DFT results

crystal & space group & case & observed & functional & result \\
\hline
Cr3VS8 & P63/mmc & double counting: fixed, bands: pbesol, kelvin: 600 & - & PBEsol+DMFT at 600 K with a fixed double counting, paramagnetic & DMFT-calculated electronic gap of the paramagnet 0.0 eV; m*/m_DFT from DMFT 1.48; DMFT-calculated electronic heat capacity coefficient per f.u. 18.3 mJ/(mol K²); long-time μ_loc (DMFT) 0.41 Bohr magnetons; maximum instantaneous local moment along a single axis (DMFT) 2.03 Bohr magnetons \\
NiPt2 & Immm & double counting: fixed, bands: pbesol, kelvin: 600 & - & PBEsol+DMFT at 600 K with a fixed double counting, paramagnetic & DMFT-calculated electronic gap of the paramagnet 0.0 eV; m*/m_DFT from DMFT 1.40; DMFT-calculated electronic heat capacity coefficient per f.u. 20.7 mJ/(mol K²); largest long-time local moment (z component, paramagnetic DMFT) 0.30 Bohr magnetons; maximum instantaneous local moment along a single axis (DMFT) 1.07 Bohr magnetons \\
NiPd3Au7 & Cm & u: 7.2, double counting: fixed, bands: r2scan, kelvin: 600 & - & r²SCAN+DMFT at 600 K with U = 7.2 eV and a fixed double counting, paramagnetic & DMFT-calculated electronic gap of the paramagnet 0.0 eV; largest long-time local moment (z component, paramagnetic DMFT) 0.63 Bohr magnetons; maximum instantaneous local moment along a single axis (DMFT) 1.01 Bohr magnetons \\
Ti4Mn4Al & I4mm & - & - & r²SCAN+DMFT at 600 K with a fixed double counting, paramagnetic & DMFT-calculated electronic gap of the paramagnet 0.0 eV; maximum instantaneous local moment along a single axis (DMFT) 2.29 Bohr magnetons; largest long-time local moment (z component, paramagnetic DMFT) 1.30 Bohr magnetons \\
Ti3NbC4 & Cmmm & - & - & PBEsol+DMFT at 600 K with a fixed double counting, paramagnetic & DMFT-calculated electronic gap of the paramagnet 0.0 eV; m*/m_DFT from DMFT 1.07; DMFT-calculated electronic heat capacity coefficient per f.u. 4.8 mJ/(mol K²); maximum instantaneous local moment along a single axis (DMFT) 1.64 Bohr magnetons; largest long-time local moment (z component, paramagnetic DMFT) 0.06 Bohr magnetons \\
YMgFeCoGe2 & P-4m2 & double counting: fixed, bands: r2scan, kelvin: 600 & - & r²SCAN+DMFT at 600 K with a fixed double counting, paramagnetic & DMFT-calculated electronic gap of the paramagnet 0.0 eV; largest long-time local moment (z component, paramagnetic DMFT) 1.40 Bohr magnetons; maximum instantaneous local moment along a single axis (DMFT) 2.18 Bohr magnetons \\
Ti7V6N13 & R-3 & double counting: following, bands: pbesol, kelvin: 600 & - & PBEsol+DMFT at 600 K, paramagnetic & DMFT-calculated electronic gap of the paramagnet 0.0 eV \\
Gd2CrNiSi4 & Pmmn & double counting: fixed, bands: r2scan, kelvin: 600 & - & r²SCAN+DMFT at 600 K with a fixed double counting, paramagnetic & DMFT-calculated electronic gap of the paramagnet 0.0 eV; long-time μ_loc (DMFT) 1.75 Bohr magnetons; instantaneous local moment from dynamical mean-field theory 2.6 Bohr magnetons \\
TlCuFe2Se2S2 & I-4m2 & double counting: fixed, kelvin: 600 & - & r²SCAN+DMFT at 600 K with a fixed double counting, paramagnetic & DMFT-calculated electronic gap of the paramagnet 0.0 eV; maximum instantaneous local moment along a single axis (DMFT) 2.76 Bohr magnetons \\
Fe9Sn & Cmmm & double counting: fixed, bands: pbesol, kelvin: 600 & - & PBEsol+DMFT at 600 K with a fixed double counting, paramagnetic & DMFT-calculated electronic gap of the paramagnet 0.0 eV; largest long-time local moment (z component, paramagnetic DMFT) 2.37 Bohr magnetons; maximum instantaneous local moment along a single axis (DMFT) 2.62 Bohr magnetons \\
Ni9Ge & P4/mmm & double counting: fixed, bands: pbesol, kelvin: 600 & - & PBEsol+DMFT at 600 K with a fixed double counting, paramagnetic & DMFT-calculated electronic gap of the paramagnet 0.0 eV; m*/m_DFT from DMFT 1.92; DMFT-calculated electronic heat capacity coefficient per f.u. 116.6 mJ/(mol K²); largest long-time local moment (z component, paramagnetic DMFT) 0.32 Bohr magnetons; maximum instantaneous local moment along a single axis (DMFT) 1.05 Bohr magnetons \\
V2GeAs & P21/m & double counting: fixed, bands: pbesol, kelvin: 600 & - & PBEsol+DMFT at 600 K with a fixed double counting, paramagnetic & DMFT-calculated electronic gap of the paramagnet 0.0 eV; m*/m_DFT from DMFT 1.86; DMFT-calculated electronic heat capacity coefficient per f.u. 19.7 mJ/(mol K²); largest long-time local moment (z component, paramagnetic DMFT) 0.92 Bohr magnetons; maximum instantaneous local moment along a single axis (DMFT) 2.12 Bohr magnetons \\
Fe2PdSb6 & Pnnm & j: 0.7, double counting: fixed, kelvin: 600 & - & PBEsol+DMFT at 600 K with J = 0.7 eV and a fixed double counting, paramagnetic & DMFT-calculated electronic gap of the paramagnet 0.0 eV; m*/m_DFT from DMFT 2.10; DMFT-calculated electronic heat capacity coefficient per f.u. 32.1 mJ/(mol K²); largest long-time local moment (z component, paramagnetic DMFT) 0.63 Bohr magnetons; maximum instantaneous local moment along a single axis (DMFT) 1.71 Bohr magnetons \\
Ni5Pt7 & P4/mmm & double counting: fixed, bands: pbesol, kelvin: 600 & - & PBEsol+DMFT at 600 K with a fixed double counting, paramagnetic & DMFT-calculated electronic gap of the paramagnet 0.0 eV; m*/m_DFT from DMFT 1.57; DMFT-calculated electronic heat capacity coefficient per f.u. 79.1 mJ/(mol K²); largest long-time local moment (z component, paramagnetic DMFT) 0.40 Bohr magnetons; maximum instantaneous local moment along a single axis (DMFT) 1.08 Bohr magnetons \\
Th4FeCoC4H2 & Pmmm & double counting: fixed, bands: r2scan, kelvin: 600 & - & r²SCAN+DMFT at 600 K with a fixed double counting, paramagnetic & DMFT-calculated electronic gap of the paramagnet 0.0 eV; largest long-time local moment (z component, paramagnetic DMFT) 1.81 Bohr magnetons; maximum instantaneous local moment along a single axis (DMFT) 2.30 Bohr magnetons \\
Cr3Fe3Si2B & P-62m & double counting: fixed, bands: r2scan, kelvin: 600 & - & r²SCAN+DMFT at 600 K with a fixed double counting, paramagnetic & DMFT-calculated electronic gap of the paramagnet 0.0 eV; long-time μ_loc (DMFT) 0.96 Bohr magnetons; instantaneous local moment from dynamical mean-field theory 2.1 Bohr magnetons \\
Nb7Sb8Te6 & Im-3m & double counting: fixed, bands: pbesol, kelvin: 600 & - & PBEsol+DMFT at 600 K with a fixed double counting, paramagnetic & DMFT-calculated electronic gap of the paramagnet 0.0 eV; m*/m_DFT from DMFT 1.10; DMFT-calculated electronic heat capacity coefficient per f.u. 19.9 mJ/(mol K²); largest long-time local moment (z component, paramagnetic DMFT) 0.24 Bohr magnetons; maximum instantaneous local moment along a single axis (DMFT) 1.77 Bohr magnetons \\
YTi4Mn2 & I4/mmm & double counting: fixed, bands: r2scan, kelvin: 600 & - & r²SCAN+DMFT at 600 K with a fixed double counting, paramagnetic & DMFT-calculated electronic gap of the paramagnet 0.0 eV; m*/m_DFT from DMFT 1.47; DMFT-calculated electronic heat capacity coefficient per f.u. 32.5 mJ/(mol K²); largest long-time local moment (z component, paramagnetic DMFT) 0.85 Bohr magnetons; maximum instantaneous local moment along a single axis (DMFT) 2.21 Bohr magnetons \\
YMn2Si2 & I4/mmm & double counting: fixed, bands: r2scan, kelvin: 600 & - & r²SCAN+DMFT at 600 K with a fixed double counting, paramagnetic & DMFT-calculated electronic gap of the paramagnet 0.0 eV; largest long-time local moment (z component, paramagnetic DMFT) 1.82 Bohr magnetons; maximum instantaneous local moment along a single axis (DMFT) 2.53 Bohr magnetons \\
SrLaFeTiSiN3 & P4/nmm & double counting: fixed, bands: pbesol, kelvin: 300 & - & PBEsol+DMFT at 300 K with a fixed double counting, paramagnetic & DMFT-calculated electronic gap of the paramagnet 0.0 eV; m*/m_DFT from DMFT 3.11; DMFT-calculated electronic heat capacity coefficient per f.u. 17.8 mJ/(mol K²); largest long-time local moment (z component, paramagnetic DMFT) 0.94 Bohr magnetons; maximum instantaneous local moment along a single axis (DMFT) 1.99 Bohr magnetons \\
Mn5C2 & C2/c & double counting: fixed, bands: r2scan, kelvin: 600 & - & r²SCAN+DMFT at 600 K with a fixed double counting, paramagnetic & DMFT-calculated electronic gap of the paramagnet 0.0 eV; long-time μ_loc (DMFT) 1.75 Bohr magnetons; instantaneous local moment from dynamical mean-field theory 2.63 Bohr magnetons \\
MoFeBe & Imma & double counting: fixed, bands: r2scan, kelvin: 600 & - & r²SCAN+DMFT at 600 K with a fixed double counting, paramagnetic & DMFT-calculated electronic gap of the paramagnet 0.0 eV; largest long-time local moment (z component, paramagnetic DMFT) 0.89 Bohr magnetons; maximum instantaneous local moment along a single axis (DMFT) 1.91 Bohr magnetons \\
Nb3VN4 & P63/mmc & double counting: fixed, bands: r2scan, kelvin: 600 & - & r²SCAN+DMFT at 600 K with a fixed double counting, paramagnetic & DMFT-calculated electronic gap of the paramagnet 0.0 eV; largest long-time local moment (z component, paramagnetic DMFT) 1.33 Bohr magnetons \\
Fe2CuAl3 & P4/mmm & double counting: fixed, bands: pbesol, kelvin: 600 & - & PBEsol+DMFT at 600 K with a fixed double counting, paramagnetic & DMFT-calculated electronic gap of the paramagnet 0.0 eV; m*/m_DFT from DMFT 1.47; DMFT-calculated electronic heat capacity coefficient per f.u. 18.5 mJ/(mol K²); largest long-time local moment (z component, paramagnetic DMFT) 0.36 Bohr magnetons; maximum instantaneous local moment along a single axis (DMFT) 1.64 Bohr magnetons \\
Fe7Al8 & P4/mmm & double counting: fixed, bands: pbesol, kelvin: 600 & - & PBEsol+DMFT at 600 K with a fixed double counting, paramagnetic & DMFT-calculated electronic gap of the paramagnet 0.0 eV; m*/m_DFT from DMFT 1.74; DMFT-calculated electronic heat capacity coefficient per f.u. 83.6 mJ/(mol K²); largest long-time local moment (z component, paramagnetic DMFT) 0.77 Bohr magnetons; maximum instantaneous local moment along a single axis (DMFT) 1.77 Bohr magnetons \\
MoMn2C & Pnma & double counting: fixed, bands: pbesol, kelvin: 600 & - & PBEsol+DMFT at 600 K with a fixed double counting, paramagnetic & DMFT-calculated electronic gap of the paramagnet 0.0 eV; m*/m_DFT from DMFT 1.90; DMFT-calculated electronic heat capacity coefficient per f.u. 16.1 mJ/(mol K²); largest long-time local moment (z component, paramagnetic DMFT) 0.80 Bohr magnetons; maximum instantaneous local moment along a single axis (DMFT) 2.19 Bohr magnetons \\
Ti2Co3RuIn2 & Pn-3m & double counting: fixed, bands: r2scan, kelvin: 600 & - & r²SCAN+DMFT at 600 K with a fixed double counting, paramagnetic & DMFT-calculated electronic gap of the paramagnet 0.0 eV; largest long-time local moment (z component, paramagnetic DMFT) 0.33 Bohr magnetons; maximum instantaneous local moment along a single axis (DMFT) 1.54 Bohr magnetons \\
NiPd & P-6m2 & u: 4.0, double counting: fixed, bands: pbesol, kelvin: 600 & - & PBEsol+DMFT at 600 K with U = 4 eV and a fixed double counting, paramagnetic & DMFT-calculated electronic gap of the paramagnet 0.0 eV; m*/m_DFT from DMFT 1.63; DMFT-calculated electronic heat capacity coefficient per f.u. 35.7 mJ/(mol K²); largest long-time local moment (z component, paramagnetic DMFT) 0.48 Bohr magnetons; maximum instantaneous local moment along a single axis (DMFT) 1.10 Bohr magnetons \\
Fe9Al13Ge2 & C2/m & u: 7.2, double counting: fixed, bands: pbesol, kelvin: 600 & - & PBEsol+DMFT at 600 K with U = 7.2 eV and a fixed double counting, paramagnetic & DMFT-calculated electronic gap of the paramagnet 0.0 eV; m*/m_DFT from DMFT 1.30; DMFT-calculated electronic heat capacity coefficient per f.u. 15.2 mJ/(mol K²); largest long-time local moment (z component, paramagnetic DMFT) 0.20 Bohr magnetons; maximum instantaneous local moment along a single axis (DMFT) 1.66 Bohr magnetons \\
TaWNi6 & Pmm2 & - & - & PBEsol+DMFT at 600 K with a fixed double counting, paramagnetic & DMFT-calculated electronic gap of the paramagnet 0.0 eV; m*/m_DFT from DMFT 1.22; DMFT-calculated electronic heat capacity coefficient per f.u. 12.7 mJ/(mol K²); maximum instantaneous local moment along a single axis (DMFT) 1.04 Bohr magnetons; largest long-time local moment (z component, paramagnetic DMFT) 0.06 Bohr magnetons \\
Mg4Ti3VN8 & R-3m & double counting: fixed, bands: r2scan, kelvin: 600 & - & r²SCAN+DMFT at 600 K with a fixed double counting, paramagnetic & DMFT-calculated electronic gap of the paramagnet 0.0 eV; largest long-time local moment (z component, paramagnetic DMFT) 0.61 Bohr magnetons; maximum instantaneous local moment along a single axis (DMFT) 1.68 Bohr magnetons \\
CoTe2 & Pbca & double counting: fixed, bands: r2scan, kelvin: 600 & CoTe2 (Pnnm): band gap 0 eV (a metal, no gap) & r²SCAN+DMFT at 600 K with a fixed double counting, paramagnetic & DMFT-calculated electronic gap of the paramagnet 0.0 eV; largest long-time local moment (z component, paramagnetic DMFT) 0.61 Bohr magnetons; maximum instantaneous local moment along a single axis (DMFT) 1.44 Bohr magnetons \\